DFT results

| compound | symmetry | case | lab value | functional | remark | highest phonon wavenumber at q = 0 (without LO–TO splitting) [1/cm] |
|---|---|---|---|---|---|---|
| Hg$_4$SeTe$_3$ | P$\bar{4}$3m, no. 215 | uniaxial strain ∥ [111]: -1.2% | - | SevenNet-0+D3(BJ) (machine-learned potential) | without LO-TO splitting | 159 |
| rocksalt lithium iodide | - | - | LiI (Fm-3m): highest zone-centre phonon 144 cm⁻¹ (film, far-infrared transmission) | PBE+D3(BJ) | without LO-TO splitting | 167 |
| IrCoAl$_4$ | P4/mmm, no. 123 | - | - | MACE-MPA-0 (machine-learned potential) | without LO-TO splitting | 365 |
| CdHgSe2 | P-4m2 | -4.5% biaxial strain in the (001) plane, other dimensions held | - | Stillinger-Weber (force field) | without LO-TO splitting | 264 |
| Li2TaSbO6 | P4/m | - | - | PET-OMAD-S (machine-learned potential) | without LO-TO splitting | 849 |
| Ba$_2$PSbS$_6$ | Fm$\bar{3}$m, no. 225 | - | - | PET-OMAD-S (machine-learned potential) | without LO-TO splitting | 310 |
| BiLuO3 | P3m1 | - | - | PBE | without LO-TO splitting | 458 |
| Pb2ZrTiO6 | I4mm | - | - | PBEsol | without LO-TO splitting | 801 |
| SnBi2Se4 | I-4m2 | - | - | PET-OMat-S (machine-learned potential) | without LO-TO splitting | 135 |
| SrAl$_2$ZrO$_6$ | I$\bar{4}$2m, no. 121 | - | - | rigid-ion Morse (force field) | without LO-TO splitting | 886 |
| rock-salt ScN | Fm-3m | - | ScN (Fm-3m): highest zone-centre phonon 340.7 cm⁻¹ (film, spectroscopic ellipsometry) | r²SCAN+rVV10 | without LO-TO splitting | 314 |
| SbAlP$_2$ | R3m, no. 160 | - | - | LDA | without LO-TO splitting | 484 |